powellite (CaMoO4), -1.5% axial strain in the [110] direction | HSE06+BSE | binding energy of the lowest direct exciton 1.394 eV | energy of the lowest bright exciton 3.973 eV | refractive index at 589 nm with excitons 2.080; vs measured: unstrained CaMoO4 (powellite, I41/a): refractive index 1.97 (at 589 nm, single listed index)
BaPd2Cu3 (space group P6/mmm), constrained to the BaNi2Cu3 lattice | DFT (LDA) | density of states within about 0.2 eV of the Fermi level 0.271 states/eV per atom
Rb4STe (space group R-3m) | DFT-PBEsol | bulk modulus 15 GPa
AgRhS2 (space group P3m1) | DFT-PBEsol | volume 17.5 Å³ per atom
SnGe3 (space group P-4m2) | TPSS | density of states within about 0.2 eV of the Fermi level 0.063 states/eV per atom
KTlPb2Cl6 (space group R3) | PET-MAD-S 1.6 (machine-learned potential) | lowest optical phonon at the zone centre (negative if imaginary) 39.24 cm⁻¹
PbCu2O3 (space group Cmmm) | DFT-HSE06 | theoretical band gap 0.00 eV
SrIn2H2 (space group P-3m1) | revTPSS (remark: doubtful: it includes the strain energy of another functional's geometry) | formation energy -0.28 eV per atom
TiS2 (space group P42/mnm) | DFT-HSE06 | lowest optical phonon at the zone centre (negative if imaginary) -74.30 cm⁻¹
Fe3Al2Ge (space group P-3m1) | DFT-PBEsol | formation energy -0.33 eV per atom
Sr2AuSb (space group Fm-3m) | DFT (LDA) | volume 28.0 Å³ per atom
Au2ZnGeTe4 (space group I-4), constrained to the Ag2ZnGeTe4 lattice | DFT-PBEsol | lowest optical phonon at the zone centre (negative if imaginary) 24.03 cm⁻¹
ZrSi4C5 (space group I-4) | vdW-DF3-opt1 | formation energy -0.14 eV per atom
Ag2InGaF6 (space group C2/m), constrained to the Ag2AuGaF6 lattice | r²SCAN+SOC | theoretical smallest direct gap 1.032 eV
SrCO3 (space group R32) | DFT-HSE06 | volume 14.6 Å³ per atom; vs measured: SrCO3 (Pnma): volume 12.84 Å³/atom (diffraction)
Re9CN2 (space group P-62m) | DFT-PBEsol | density of states within about 0.4 eV of the Fermi level 0.437 states/eV per atom | shear modulus (Hill average) 239.7 GPa | Young's modulus (Hill average) 603.9 GPa | highest zone-centre vibration of the computed cell 655.8 cm⁻¹ | energy of mixing from Re3N and Re3C in the P-6m2 structure -5.009 meV/atom | Poisson's ratio (Hill average) 0.260